Simulation summary

Task: estimate the DFT-PBE result for Ga2Al2Sb3As (Pm).
Answer: volume 28.4 Å³ per atom

Q: What does PET-OMAD-S (machine-learned potential) give for SiSn (Cm)?
A: The volume is 26.7 Å³ per atom.

Q: What does SevenNet-0 (machine-learned potential) give for SnGeSi2O8 (Imm2) (-2% biaxial strain in the (010) plane)?
A: The volume is 9.2 Å³ per atom.

Task: estimate the PET-OMAD-S (machine-learned potential) result for ScInN2 (P-3m1).
Answer: volume 11.8 Å³ per atom

Task: estimate the CHGNet 0.3.0 (machine-learned potential) result for WCo3PtNi3 (P-4m2) (+2% uniaxial strain along [110]).
Answer: volume 12.0 Å³ per atom

Task: estimate the DFT-PBEsol result for V2NbCN2 (Pm).
Answer: volume 10.1 Å³ per atom

Q: What does SevenNet-l3i5 (machine-learned potential) give for ScAlO3 (R32)?
A: The volume is 10.3 Å³ per atom.
Experimentally, ScAlO3 (Pnma) has a volume of 9.30 Å³/atom (diffraction).

Q: What does SevenNet-l3i5+D3(BJ) (machine-learned potential) give for InAs ((001) plane strained biaxially by -3%)?
A: The volume is 27.9 Å³ per atom.
Measurements on unstrained InAs (F-43m) find a volume of 27.79 Å³/atom (diffraction).

Task: estimate the MACE-MPA-0 (machine-learned potential) result for Hf3MoNb2N6 (P-3m1).
Answer: volume 11.3 Å³ per atom

Task: estimate the optB88-vdW result for CuSn3O4 (P4mm).
Answer: volume 17.9 Å³ per atom

Task: estimate the DFT-PBEsol result for Ti2W5 (Fmmm) (+1.5% uniaxial strain along [001]).
Answer: volume 15.8 Å³ per atom

Task: estimate the LAK result for LaBiTi2O6 (P4/mmm) (at 12 GPa).
Answer: volume 12.1 Å³ per atom

Q: What does PET-MAD-S 1.6 (machine-learned potential) give for shandite-type Ni3In2S2 (+1.5% axial strain in the [0001] direction)?
A: The volume is 16.3 Å³ per atom.

Task: estimate the SevenNet-0 (machine-learned potential) result for In2AlAs3 (P3m1).
Answer: volume 27.5 Å³ per atom

Task: estimate the PET-OMat-S (machine-learned potential) result for In3P2As (Imm2) (+4.5% uniaxial strain along [100]).
Answer: volume 28.0 Å³ per atom

Q: What does AM05 give for L12 Ni3Ge (Pm-3m) (at 6 GPa)?
A: The volume is 10.7 Å³ per atom.

Q: What does rigid-ion Morse (force field) give for ilmenite-type ZnSiO3 (R-3)?
A: The volume is 9.1 Å³ per atom.
In the lab, ZnSiO3 (C2/c) shows a volume of 11.05 Å³/atom (diffraction).

Q: What does PET-MAD-S 1.6 (machine-learned potential) give for TaNb2C3 (P-3m1)?
A: The volume is 11.3 Å³ per atom.

Task: estimate the vdW-DF result for TiIr3O8 (C2/m) (at 2.5 GPa).
Answer: volume 11.1 Å³ per atom

Task: estimate the DFT (LDA) result for LiBe2SiGe (P4/nmm) ((001) plane strained biaxially by -0.5%).
Answer: volume 13.4 Å³ per atom

Task: estimate the SevenNet-l3i5 (machine-learned potential) result for Sr2BiTaO6 (I4/m).
Answer: volume 15.2 Å³ per atom

Task: estimate the MACE-MPA-0 (machine-learned potential) result for FeB-type TiSi (Pnma).
Answer: volume 14.7 Å³ per atom

Task: estimate the GFN1-xTB (tight binding) result for WMoS4 (R3m) (+1.5% axial strain in the [1-100] direction) (remark: doubtful: it relaxed to a cell whose proportions differ from the given one's by over 8%).
Answer: volume 17.3 Å³ per atom

Q: What does DFT (r2SCAN) give for CdHgS2 (P-4m2) ((001) plane strained biaxially by -2.25%)?
A: The volume is 25.5 Å³ per atom.

Task: estimate the DFT (r2SCAN) result for NaPF4 (Cmcm).
Answer: volume 15.1 Å³ per atom

Task: estimate the SevenNet-l3i5+D3(BJ) (machine-learned potential) result for InN ((10-10) plane strained biaxially by +3%).
Answer: volume 16.3 Å³ per atom
As measured, unstrained InN (P63mc) has a volume of 15.39 Å³/atom (diffraction).

Task: estimate the DFT-PBEsol result for cubic CaZrO3 (Pm-3m).
Answer: volume 13.8 Å³ per atom
Experimentally, it has a volume of 12.99 Å³/atom (diffraction).

Q: What does DFT-PBE give for La4N3F3 (P2/m)?
A: The volume is 18.1 Å³ per atom.

Task: estimate the DFT-PBEsol result for Gd2GeSi (Amm2) ((001) plane strained biaxially by +1.6%).
Answer: volume 22.6 Å³ per atom

Q: What does PET-MAD-S 1.6 (machine-learned potential) give for NbCrGe (P-62m)?
A: The volume is 14.6 Å³ per atom.

Q: What does DFT (LDA) give for Ag2Cu3Se4 (P-43m) ((001) plane strained biaxially by -1.6%)?
A: The volume is 20.9 Å³ per atom.

Q: What does DFT-PBE give for TlMnF3 (Pm-3m) (+0.75% axial strain in the [001] direction)?
A: The volume is 16.0 Å³ per atom.